DFT results

Formula & Space group & Functional & Result & expt. \\
\hline
Te$_{2}$SeO$_{7}$ & Pmn2$_{1}$, #31 & r2SCAN+rVV10 & gap slope with pressure 47.0 meV/GPa; calculated gap slope with log volume -1.61 eV; calculated least direct gap slope with log volume -2.39 eV; hydrostatic bulk modulus 34.3 GPa & - \\
CsNO$_{3}$ & Pmmn, #59 & DFT-r2SCAN & gap slope with pressure -11.3 meV/GPa; calculated gap slope with log volume 0.22 eV; calculated least direct gap slope with log volume 0.22 eV; hydrostatic bulk modulus 19.0 GPa & CsNO3 (P31): bulk modulus = 19.2 GPa \\
Ga$_{2}$SeS & P$\bar{3}$m1, #164 & r2SCAN+rVV10 & gap slope with pressure -161 meV/GPa; calculated gap slope with log volume 4.53 eV; calculated least direct gap slope with log volume 0.74 eV; hydrostatic bulk modulus 28.2 GPa & - \\
Y$_{3}$CrO$_{6}$ & R$\bar{3}$, #148 & r2SCAN+U & gap slope with pressure 16.0 meV/GPa; calculated gap slope with log volume -2.55 eV; calculated least direct gap slope with log volume -2.55 eV; log moment slope with log volume 0.16; hydrostatic bulk modulus 159 GPa & - \\
Bi$_{2}$TeI & R$\bar{3}$m, #166 & r2SCAN+rVV10 & gap slope with pressure -49.9 meV/GPa; calculated gap slope with log volume 0.98 eV; calculated least direct gap slope with log volume -0.60 eV; hydrostatic bulk modulus 19.6 GPa & bulk modulus = 37 GPa (powder, synchrotron XRD in a diamond anvil cell) \\
CuAs2 & P21/c & DFT-r2SCAN & gap slope with pressure 13.0 meV/GPa; calculated gap slope with log volume -0.98 eV; calculated least direct gap slope with log volume 0.15 eV; hydrostatic bulk modulus 75.8 GPa & - \\
BaSrCa$_{2}$Sb$_{2}$O & I4mm, #107 & r2SCAN+rVV10 & gap slope with pressure -52.4 meV/GPa; calculated gap slope with log volume 2.40 eV; calculated least direct gap slope with log volume 2.40 eV; hydrostatic bulk modulus 45.8 GPa & - \\
Mo$_{2}$SeS$_{3}$ & P3m1, #156 & r2SCAN+rVV10 & gap slope with pressure -32.1 meV/GPa; calculated gap slope with log volume 1.30 eV; calculated least direct gap slope with log volume -1.21 eV; hydrostatic bulk modulus 40.5 GPa & - \\